DFT results

With LAK, we obtain for LiAlSi [F-43m] a calculated direct gap Eg,dir of 2.067 eV.
Calculations on B1 LaS ((001)-plane biaxial strain: -2%) with DFT-r2SCAN yield a density of electronic states g(E) within roughly 0.2 eV on either side of the Fermi level of 0.534 states/eV per atom, a Fermi-surface average of vF of 7.361 10⁵ m/s, a free-carrier plasma energy averaged over all directions of 5.975 eV, an in-plane Drude plasma frequency of 6.058 eV, a Drude plasma energy ħω_p along the c axis of 5.804 eV and a ρ0λ averaged over transport directions of 11.18 10⁻¹⁶ Ω m².
With DFT-PBE, we obtain for SrAl2Ge2 [No. 164] a formation energy from the elements of -0.39 eV/atom.
With DFT-PBEsol, we obtain for AlCu [No. 194] a lattice constant a of 2.748 Å, a lattice parameter c of 8.079 Å, a theoretical density of 5.692 g cm⁻³ and a ⟨dNN⟩ of 2.568 Å. Experimentally, AlCu (body-centered orthorhombic) has a density of 5.13 g/cm³.
With DFT-PBEsol, we obtain for TaMo [No. 129] a resistivity ρ at 300 K of 5.1 μΩ·cm.
With DFT-PBEsol, we obtain for WMoN [No. 119] a theoretical density of 13.74 g cm⁻³, a ⟨dNN⟩ of 2.085 Å, a lattice constant a of 4.227 Å, a lattice parameter c of 7.948 Å and a N-site bond length averaged over the 6 nearest neighbours of 2.106 Å.
With DFT-PBEsol, we obtain for InBN2 [P-4m2] an elastic-constant Debye temperature TD of 650.8 K.
Calculations on 3R-CaSi2 [No. 166] with DFT-PBEsol yield a lattice constant a of 3.810 Å, a lattice parameter c of 15.66 Å, a theoretical density of 2.435 g cm⁻³, a ⟨dNN⟩ of 2.622 Å and a shortest Ca–X distance (X any atom) of 3.058 Å. In the lab, CaSi2 (R-3m) shows a = 3.825, c = 15.882 Å (3-layer polytype, powder X-ray diffraction). In the lab, CaSi2 (C12, R-3m) shows a density of 2.5 g/cm³.